{"compound": "AsNaRh", "space_group": "P2_1/c", "method": "r²SCAN", "volume [Å³ per atom]": 19}
{"compound": "La2FeO2Cl4", "space_group": "P-4m2", "method": "r²SCAN+rVV10", "modulus of rigidity (G) [GPa]": 24, "Young modulus [GPa]": 63}
{"compound": "BaGaRh2", "space_group": "Pmmn", "method": "r²SCAN+rVV10", "calculated band-gap energy [eV]": 0.0}
{"compound": "Cs2F6LaRb", "space_group": "P2_1/c", "method": "GGA-PBE", "magnetization M [μB/atom]": 0.0}
{"compound": "La5Pb3", "space_group": "P6_3/mcm", "method": "r²SCAN", "magnetization M [μB/atom]": 0.4}
{"compound": "CrHO4Si", "space_group": "Pm", "method": "r²SCAN", "volume [Å³ per atom]": 8}
{"compound": "GdNiBC", "space_group": "P4/nmm", "method": "r²SCAN", "ΔH_f [eV/atom]": -0.5}
{"compound": "MnP2O7", "space_group": "C2/m", "method": "r²SCAN+U", "magnetization M [μB/atom]": 0.0}
{"compound": "BaH2", "space_group": "P4/nmm", "method": "r²SCAN+rVV10", "ΔH_f [eV/atom]": -0.6, "experimental value": "BaH2 (Pnma): formation enthalpy -190.1 kJ/mol (298.15 K, direct hydrogenation calorimetry of Ba)"}
{"compound": "AgAsF6I2", "space_group": "P2/m", "method": "r²SCAN", "volume [Å³ per atom]": 22}
{"compound": "RuTi2Zr", "space_group": "P4/nmm", "method": "r²SCAN", "volume [Å³ per atom]": 17}
{"compound": "Ca2GaSi", "space_group": "Amm2", "method": "r²SCAN", "volume [Å³ per atom]": 25}
{"compound": "Cs2F6KTl", "space_group": "Fm-3m", "method": "r²SCAN", "modulus of rigidity (G) [GPa]": 16, "Young modulus [GPa]": 42}
{"compound": "F5HKOP", "space_group": "P2_1", "method": "HSE", "calculated direct band gap [eV]": 8.02}
{"compound": "RbAu4In6", "space_group": "P-6m2", "method": "r²SCAN", "ΔH_f [eV/atom]": -0.3}
{"compound": "CoNNa", "space_group": "P4_2/mmc", "method": "r²SCAN linear response", "width of the magnon spectrum calculated by linear response [meV]": 273, "θ_CW (linear response) [K]": -546, "magnon velocity from linear response [km s⁻¹]": 104.3, "T_N^MFA (linear response) [K]": 1039}